Simulation summary

GaTaO4 [Cmmm, no. 65]
functional: DD-r2SCANH
calculated max. energy gap near E_F: 4.478 eV
calculated energy separation between the highest filled and lowest empty states: 4.478 eV
experiment: GaTaO4 (P2/c): band gap 4.61 eV (powder, diffuse reflectance)

CuGaCl2I2 [P1, no. 1], neutral iodine vacancy (VI) (site 2 of 2), supercell of 36 atoms
functional: HSE06
calculated max. energy gap near E_F: 1.637 eV
calculated energy separation between the highest filled and lowest empty states: 1.637 eV
total spin moment per cell: 1 μ_B
largest single-site spin moment (m_max): 0.324 μ_B